Ag3GeP7 (No. 11) by a search for surface states (r2SCAN) => calculated extent of unoccupied surface states into the band gap 0.02 eV, calculated energy by which filled surface states extend into the bandgap 0.02 eV, calculated total extent of surface states into the band gap 0.04 eV
La6BiS4 (lanthanum bismuth sulfide) (No. 63) by r2SCAN+rVV10 => magnetic moment 0.00 μB/atom
Mg3VO4 (magnesium vanadium oxide) (No. 13) by r2SCAN+U => crystal density 4.11 g/cm^3, formation energy ΔEcp relative to the most competing phases 4 meV per atom
Dy5AsS5 (No. 12) by r2SCAN => cell volume per atom 23.5 A^3/atom
(111)-oriented KNaSmNbO5 surface (No. 129) by r2SCAN => specific surface energy 0.71 J/m²
BaRhGe3 (barium rhodium germanide) (No. 107), (103) surface plane by r2SCAN => specific surface energy 0.88 J/m²
(101)-oriented intermetallic PrRhAl surface (No. 62) by r2SCAN => work function φ 2.94 eV
Ca3Al2O6 (R3), (0001) surface by r2SCAN+rVV10 => specific surface energy 1.38 J/m²
TiV2O7 (titanium vanadium oxide) (No. 205), Mn incorporated on the Ti sublattice by the study of a defect (r2SCAN, against HSE06's band edges) => defect formation energy for a midgap Fermi level, minimized over the allowed atomic chemical potentials 0.19 eV
hexagonal ZrP (P63/mmc), (10-10) surface by r2SCAN => r²SCAN adsorption energy E_ads of molecularly adsorbed NH3 -1.15 eV
boron nitride (BN) (No. 187) by r2SCAN+rVV10 => magnetic moment 0.00 μB/atom
SbSiTe3 (No. 148), temperature: 300, carriers: holes, doping: 19 by strained cells' stresses (r2SCAN+D4) => longitudinal modulus used as AMSET input 40 GPa
BaCaGa4O8 (barium calcium gallium oxide) (No. 44) by G0W0 with spin-orbit coupling => calculated band-gap energy 5.77 eV
KAg7Ga8Te8S8 (No. 1) by HSEsol => calculated energy gap including spin-orbit interaction 1.57 eV, crystal density 5.35 g/cm^3, formation energy ΔEcp relative to the most competing phases 66 meV per atom
CdI2-type rhodium ditelluride by r2SCAN+D4 => crystal density 8.24 g/cm^3, formation energy ΔEcp relative to the most competing phases 39 meV per atom, density of states at the Fermi level 0.53 per eV per atom; vs lab value: density = 8.26 g/cm³ (X-ray density)
Hf4O (Cmce), (021) surface by r2SCAN+rVV10 => specific surface energy 2.40 J/m²
LaRhGe (I41md), no spin by r2SCAN => cell volume per atom 22.6 A^3/atom
monocalcium aluminate (CaAl2O4) (No. 11) by an estimate of Ce³⁺'s light (r2SCAN+U ΔSCF and a learned potential's force constants) => Ce(III) luminescence Stokes shift (est.) 0.20 eV, estimated bandwidth of each component of the Ce³⁺ emission doublet at 300 K 194 meV
Ca6Ga7O16 (calcium gallium oxide) (No. 220) by r2SCAN => bulk elastic modulus 96 GPa
wurtzite CdTe (P63mc) by HSE06 with spin-orbit coupling where it matters, averaged at 300 K, over all directions => average hole effective mass (HSE06) 0.61 m_e; vs lab value: CdTe (F-43m): hole mass = 0.72 mₑ (of the heavy hole)
Ni4AlGe3 (nickel aluminum germanide) (No. 8) by r2SCAN => magnetic moment 0.00 μB/atom
MnSb3 (Im-3), (111) surface by r2SCAN => work function φ 4.39 eV
Pd3TlH (palladium thallium hydride) (No. 221) by r2SCAN => cell volume per atom 13.7 A^3/atom
Ag3InGa2Te6 (silver indium gallium telluride) (No. 82) by HSE06+D3 => cell volume per atom 30.2 A^3/atom